Calculations on ScMgB4 in P6/mmm with r²SCAN yield a G-modulus of 146 GPa, a Young's modulus of elasticity of 340 GPa, a Poisson's ratio of 0.17, a density of 3.17 g/cm³, a bulk modulus under hydrostatic loading of 168 GPa and an elastic anisotropy (universal index) of 1.1.
Calculations on C₃H₁₆F₇N in P6₃, hexagonal with r²SCAN+rVV10 yield a ΔE_hull of 53 meV per atom, a crystal binding energy relative to isolated atoms of 3.65 eV atom⁻¹ and a density of 1.45 g/cm³.
With r²SCAN+rVV10, we obtain for InIr2Te3 in P-3m1 an abs. cross section per particle volume (small sphere in water, 400–700 nm) of 14 μm²/μm³ and an abs. cross section per particle volume (small sphere in water, 700–1350 nm) of 6.8 μm²/μm³.
With r²SCAN, we obtain for V₂MoPd₉ in P4/mmm, tetragonal an average QTAIM atomic volume of V of 10.3 Å³, an average QTAIM atomic volume of Mo of 13.7 Å³ and an average QTAIM atomic volume of Pd of 15.9 Å³.
Calculations on WO₂Cl₂ in Pmc2₁, orthorhombic with r²SCAN+rVV10 yield an electron effective mass along c of 0.36 m_0 and an effective mass of electrons along the crystallographic b axis of 0.83 m_0.
Calculations on Ruddlesden-Popper Sr₂HfO₄ in I4/mmm, tetragonal with r²SCAN yield a B_0 of 133 GPa.
Calculations on SrScIn₄O₈ in R3m, rhombohedral with r²SCAN yield an electron occupation of the 2p subshell per oxygen atom of 5.0 and a mean energy of the filled oxygen 2p states measured from the Fermi level of -4.97 eV.
With r²SCAN, we obtain for AgZn₆Al in P4/mmm, tetragonal an electronic density of states at the Fermi level N(E_F) of 0.30 per eV per atom.
With r²SCAN, we obtain for Ca₆PdZn₂ in Immm, orthorhombic a closest Zn–Zn contact distance of 2.41 angstrom, a distance between the nearest calcium and zinc atoms of 2.99 angstrom and a distance between the nearest calcium and palladium atoms of 3.04 angstrom.
With r²SCAN+rVV10, we obtain for Cs₂NaNbI₆ in Fm3̄m, cubic a distance between the nearest niobium and iodine atoms of 2.85 angstrom, a distance between the nearest sodium and iodine atoms of 3.07 angstrom and a distance between the nearest cesium and iodine atoms of 4.18 angstrom.
With r²SCAN, we obtain for Sr₈Rh₃NbO₁₆ in I4̄2m, tetragonal a transport spin polarization of -99 %.
With r²SCAN, we obtain for Sc₃MgC₄ in Immm, orthorhombic a number of electrons outside the atoms per formula unit of 0.37.
Calculations on Ni₁₄CuZn in Amm2, orthorhombic with r²SCAN yield a local magnetic moment on Zn of -0.03 μB.
With r²SCAN, we obtain for Sr₂Rh₄ZnSn₃ in P4̄m2, tetragonal a Fermi-level DOS projected onto Sr 4d orbitals (per eV per Sr atom) of 0.36, a Fermi-level DOS projected onto Rh 4d orbitals (per eV per Rh atom) of 0.43, a Fermi-level DOS projected onto Zn 3d orbitals (per eV per Zn atom) of 0.010, a Fermi-level DOS projected onto Sn 5s orbitals (per eV per Sn atom) of 0.051 and a Fermi-level DOS projected onto Sn 5p orbitals (per eV per Sn atom) of 0.42.
With r²SCAN, we obtain for Ba2MgIn in Cmcm an average partial charge on barium by Bader partitioning of 0.99 e, an average partial charge on magnesium by Bader partitioning of 0.46 e and an average partial charge on indium by Bader partitioning of -2.44 e.
With r²SCAN+U, we obtain for AlW₃O₈ in P1̄, triclinic (remark: One compound that might be among its lowest competing phases, W8O21 (from the Materials Project, space group Pbam, with 116 atoms in its primitive cell), went uncalculated, so the energy above the hull may be too low) a ΔE_hull of 55 meV per atom.